Computed values

We ran HSE06 on CrTiO5 (space group #2) and found that its computed least direct gap is 3.64 eV.
We ran HSE06 on NbO2Br (space group #40) and found that its computed least direct gap is 2.76 eV.
When Ba4Sr15O19 (space group #2) is calculated with r²SCAN, the computed least direct gap is 3.21 eV.
We ran HSE06 on delafossite CuRhO2 (space group R-3m) and found that its computed least direct gap is 3.01 eV.
When RbGeON (space group #29) (ISPIN = 1) is calculated with HSE06+D3, the computed least direct gap is 4.57 eV and the density is 4.98 g/cm³.
We ran HSE06 on NaTlHgF6 (space group I4mm) and found that its computed least direct gap is 2.21 eV.
When α-ZrNBr is calculated with HSE06+D3, the computed least direct gap is 2.91 eV, the density is 4.96 g/cm³ and the energy above competing phases is 64 meV/atom.
We ran HSE06 on brannerite-type ZnV2O6 and found that its computed least direct gap is 3.72 eV. As measured, it has a smallest direct gap of 2.6 eV (powder, diffuse reflectance).